Simulation summary

| Formula | Space group | System | Method | Remark | Theoretical band gap [eV] | measured |
|---|---|---|---|---|---|---|
| tungsten disulfide (WS2) | - | two-dimensional structure | HSE06@PBE | - | 2.49 | - |
| CsCl-type LiHg | Pm-3m, #221 | - | LDA | - | 0.00 | - |
| yttrium scandium gallium nitride YScGaN3 | P3m1, #156 | under biaxial strain of -3% in the (0001) plane, other dimensions fixed | PBEsol | - | 0.67 | - |
| WSSe | R3m | - | HSE06@PBE | - | 1.26 | WSSe (R3m): optical gap = 1.84 eV (film, 1 layer, photoluminescence band centre) |
| zirconium niobium nitride ZrNbN2 | P-6m2, #187 | uniaxial strain ∥ [11-20]: +1.2% | LDA | - | 0.00 | - |
| Zn5HgSe6 | P3m1 | - | HSE06 | - | 1.48 | - |
| zinc lead antimonide Zn2PbSb | Pm, #6 | - | WC | - | 0.00 | - |
| indium gallium phosphide In3GaP4 | Pmm2, #25 | - | HSE06 | - | 1.70 | In0.75Ga0.25P (P63mc): band gap = 1.6 eV (nanostructure, 10 K, photoluminescence assigned to band-to-band emission) |
| Mo1 S2 Se2 Ta1 | P-6m2, #187 | -2% (0001) biaxial strain | PBE+D3(BJ) | - | 0.00 | - |
| InAl4N5 | R-3m | - | mBJ | - | 4.08 | Al0.8In0.2N (alloy, P63mc): band gap = 4.24 eV (film, along c, 300 K, spectroscopic ellipsometry) |
| Bi2 Se1 Te2 | R-3m, #166 | - | LDA (VWN) | - | 0.00 | band gap = 0.3 eV |
| zinc metasilicate (ZnSiO3) | Ibam, #72 | under biaxial strain of -2.25% in the (001) plane, other dimensions fixed | PBE | - | 3.51 | - |
| Hf7ZrC8 | C2/m | - | optB86b-vdW | - | 0.00 | - |
| C2 N3 Ti3 V2 | R3m, #160 | - | LDA | - | 0.00 | - |
| Hg2 S3 Se1 Zn2 | Pmm2, #25 | [100] axis strained by +1.6%, remaining dimensions unchanged | r²SCAN | - | 0.63 | - |
| Ca1 H1 Mg1 N1 | I41md, #109 | under biaxial strain of +1.5% in the (100) plane, other dimensions fixed | r2SCAN0 | - | 3.64 | - |
| tin silicide SnSi5 | Imm2, #44 | - | LDA | - | 0.21 | - |
| cubic Laves phase ZrNi2 | - | at a pressure of 1.5 GPa | PBEsol | - | 0.00 | - |
| LaLuSc2O6 | P-3m1 | - | PBEsol0 | - | 5.58 | - |
| zirconium silicate (ZrSiO4) | Cmmm, #65 | at a pressure of 3 GPa | HSE06@PBE | - | 3.42 | ZrSiO4 (body-centred tetragonal, I41/amd) at ambient pressure: band gap = 6.5 eV (approximate) |
| B3 In1 N4 | Pmm2, #25 | - | LDA | doubtful: so small a gap may close between the k-points | 0.03 | - |
| cubic potassium cadmium fluoride | - | - | PBE0@PBE | - | 5.84 | - |
| potassium tantalum bismuth oxide K2TaBiO6 | Fm-3m, #225 | - | r2SCAN+D3(BJ)-ATM | - | 1.21 | - |
| PZT 50/50 (Pb2ZrTiO6) | Amm2, #38 | - | HSE06 | - | 3.66 | - |
| CuPt-ordered GaAlAs2 | R3m, #160 | at a pressure of 0.5 GPa | HSE06@PBE | - | 1.43 | - |
| tin silicide SnSi11 | R3, #146 | +1.5% (0001) biaxial strain | HSE06 | - | 0.85 | - |
| CuAlTi2O6 | R3 | -2.25% biaxial strain in the (0001) plane, other dimensions held | AM05+U | - | 2.11 | - |
| WSTe | P-6m2 | - | PBE | doubtful: so small a gap may close between the k-points | 0.06 | - |
| strontium iron osmium oxide Sr2FeOsO6 | I4/mmm, #139 | - | PBE | doubtful: the run may have ended in a false, metastable or unconverged electronic or spin state | 0.00 | - |
| Ge5 Si3 | P3m1, #156 | +1% (0001) biaxial strain | LDA | - | 0.24 | - |
| intermetallic Ni4AgCuBi2 | Pm, #6 | using the Ni4AgCuSn2 cell parameters | PBE | - | 0.00 | - |
| yttrium aluminum silicide Y2AlSi2 | Immm, #71 | - | r²SCAN | - | 0.00 | - |